Ge3Si2O(PO4)6 (P-31c) was studied in r2SCAN, where its atomic volume equals 13 A^3/atom. In the lab, it shows a volume of 12.69 Å³/atom (diffraction).